Calculated properties

Y$_4$CGa$_2$ (I4/mmm, #139) / SevenNet-0 (machine-learned potential) (remark: doubtful: it relaxed to a cell whose proportions differ from the given one's by over 8%) / C44: 1.87 GPa / isotropic Poisson ratio (VRH): 0.408 / longitudinal wave velocity of the polycrystalline aggregate: 3.947 km/s / polycrystalline shear wave velocity: 1.557 km/s / Debye temperature derived from elastic moduli: 179.5 K
Co$_2$Cr (Cm, #8) / DFT (PBEsol) / density: 9.148 g/cm3 / average nearest-neighbor distance: 2.417 Å / lattice parameter along the a axis: 8.971 Å / length of lattice vector b: 2.447 Å / c-axis lattice parameter: 5.797 Å / lattice angle β of the conventional cell: 104.3 deg
In$_3$Rh$_2$ (P-3m1, #164) / HSE06 hybrid DFT / theoretical energy band gap: 0.00 eV
Sn (C2/m, #12) / DFT-LDA (remark: without LO-TO splitting) / top zone-centre optical mode: 206 1/cm; vs experiment: Sn (beta-Sn, body-centred tetragonal, I41/amd): highest zone-centre phonon 125.1 cm⁻¹ (300 K, Raman scattering)
CdMnS$_2$ (P-4m2, #115) / rev-vdW-DF2 (remark: not the ground state) / net spin moment: 1.25 μB/atom
Nb$_2$PdS$_6$ (C2/m, #12), pressurized to 1.5 GPa / r2SCAN+D3(BJ) / first-shell S bond distance (max.): 2.599 Å / volume change: -3.379 %
Pt6Zn3Al2Ga (Cmmm) / PET-OMat-S (machine-learned potential) / bulk modulus: 171 GPa
Sc3O (P6322) / r2SCAN meta-GGA / volume: 18.0 Å³/atom
Zn$_5$Hf$_3$ (Pmmm, #47) / SevenNet-l3i5 (machine-learned potential) / ΔH$_f$: -0.16 eV atom⁻¹
In$_2$Cu$_2$Se$_2$TeS (P1, #1) / HSE06 hybrid DFT / theoretical energy band gap: 0.87 eV
SnAgRhZr (F-43m, #216) / MS1 / volume: 17.9 Å³/atom
rhombohedral FeCuO$_2$ / HSE06 hybrid DFT / maximum site-projected spin moment: 4.213 μB; vs experiment: ordered moment 4.4 μB (delafosite, for Fe)